{"compound": "GeSeTe", "space_group": "P2₁/m", "system": "2D form, 2-layer-thick film", "method": "DFT-LDA", "average DOS within approximately ±0.2 eV of the Fermi level [states/eV per atom]": 0.044}
{"compound": "Sn₂PbSe₂Te", "space_group": "P3m1", "system": "(11-20)-oriented surface, film 4.3 angstroms in thickness", "method": "r2SCAN meta-GGA", "VBM depth below vacuum [eV]": 4.86}
{"compound": "NiBa₂SbO₆", "space_group": "Fm-3m", "method": "r2SCAN meta-GGA", "a-axis length [Å]": 8.022}
{"compound": "PbN₃Cl", "space_group": "P2₁/m", "system": "substitutional O impurity at the Cl site (OCl), 1/6 substitution", "method": "HSE06 hybrid DFT", "remark": "doubtful: the run may have ended in a false, metastable or unconverged electronic or spin state", "theoretical largest energy gap near the Fermi level [eV]": 3.633, "theoretical gap between the highest occupied and lowest unoccupied levels [eV]": 0.000}
{"compound": "Li₄NaNBr₂", "space_group": "R-3m", "system": "(11-20)-oriented surface, film 9.5 angstroms in thickness", "method": "r2SCAN+D3(BJ)-ATM", "conduction band minimum below the vacuum level [eV]": 1.76}
{"compound": "Zn₂OSe", "space_group": "I-42d", "system": "(110)-oriented surface, film 7.2 angstroms in thickness", "method": "HSE12", "conduction band minimum below the vacuum level [eV]": 3.75}
{"compound": "Ru₂Zr₃Si₄", "space_group": "C2/m", "method": "HSE06 hybrid DFT", "average DOS within approximately ±0.2 eV of the Fermi level [states/eV per atom]": 0.341}
{"compound": "NaK₂SbO₄", "space_group": "I-4", "system": "(100)-oriented surface, film 15.3 angstroms in thickness", "method": "OFR2", "remark": "doubtful: it includes the strain energy of another functional's geometry", "surface energy γ [J/m^2]": 0.36}
{"compound": "PdPtSc₂", "space_group": "Fm-3m", "method": "MS-PBEl", "average DOS within approximately ±0.2 eV of the Fermi level [states/eV per atom]": 0.579, "average electron speed at the Fermi level [10⁵ m/s]": 6.539}
{"compound": "InIr₂W", "space_group": "P4/mmm", "system": "(110)-oriented surface, film 12.1 angstroms in thickness", "method": "DFT-LDA", "remark": "doubtful: it includes the strain energy of another functional's geometry", "surface energy γ [J/m^2]": 2.75}
{"compound": "Rb2HgGeSe4", "space_group": "I-4", "system": "(100) surface, 3.9 Å film", "method": "r2SCAN meta-GGA", "surface energy γ [J/m^2]": 0.23}
{"compound": "CuAuTiHf", "space_group": "P4mm", "method": "DFT-LDA", "remark": "doubtful: it includes the strain energy of another functional's geometry", "heat of formation [eV per atom]": -0.33}
{"compound": "D019 MoCo3", "space_group": "P63/mmc", "system": "Zn substituting for Co, 1 in 18", "method": "r2SCAN meta-GGA", "remark": "doubtful", "substitutional energy [eV]": 0.44}
{"compound": "Pd₅NiC₂", "space_group": "C2", "method": "r2SCAN+rVV10", "remark": "doubtful: it includes the strain energy of another functional's geometry", "excess enthalpy over a mechanical mixture of R-3c Ni₃C and R-3c Pd₃C [meV per atom]": 28.01}
{"compound": "Cu₅Co₂", "space_group": "Immm", "system": "(100)-oriented surface, film 3.7 angstroms in thickness", "method": "GGA-PBEsol", "electron work function [eV]": 4.58}
{"compound": "Al₂CuNi₂", "space_group": "R3m", "system": "(11-20)-oriented surface, film 5.3 angstroms in thickness", "method": "r2SCAN meta-GGA", "theoretical band-gap energy [eV]": 0.00}
{"compound": "AgBaSb", "space_group": "P6₃/mmc", "experiment": "a = 4.837, c = 9.177 Å (diffraction)", "method": "r2SCAN meta-GGA", "a-axis length [Å]": 4.866, "lattice constant c [Å]": 9.314}
{"compound": "LaPSe", "space_group": "Pnma", "system": "neutral Se-site vacancy (VSe), 24-atom simulation cell, with respect to the elemental phases", "method": "r2SCAN meta-GGA", "ΔE_f [eV]": 2.99}
{"compound": "Ti3MoC3", "space_group": "Cmcm", "system": "(001) surface, 6.4 Å film", "method": "HSE06 hybrid DFT", "remark": "doubtful: it includes the strain energy of another functional's geometry", "surface energy γ [J/m^2]": 1.91}
{"compound": "Zn₄Pt₄Sr₃", "space_group": "I-42m", "system": "neutral Sr-site vacancy (VSr), 33-atom simulation cell", "method": "r2SCAN meta-GGA", "average DOS within approximately ±0.4 eV of the Fermi level [states/eV per atom]": 0.341}
{"compound": "Al₈Mo₂W", "space_group": "C2/m", "system": "(100)-oriented surface, film 9.0 angstroms in thickness", "method": "HSE06 hybrid DFT", "remark": "doubtful: it includes the strain energy of another functional's geometry", "surface energy γ [J/m^2]": 2.54}
{"compound": "Fe₂MnB", "space_group": "I-4", "system": "(110)-oriented surface, film 11.8 angstroms in thickness", "method": "r2SCAN meta-GGA", "net spin moment [μB/atom]": 1.96}
{"compound": "ordered CdSe₀.₅Te₀.₅", "space_group": "P4/nmm", "system": "(100)-oriented surface, film 6.2 angstroms in thickness", "method": "PBEsol+D3(BJ)", "average DOS within approximately ±0.2 eV of the Fermi level [states/eV per atom]": 0.386}
{"compound": "Co5Ni2Ge4", "space_group": "P3m1", "system": "neutral Ni vacancy (14-fold site), 33-atom cell, from the pure elements", "method": "r2SCAN meta-GGA", "ΔE_f [eV]": 0.76}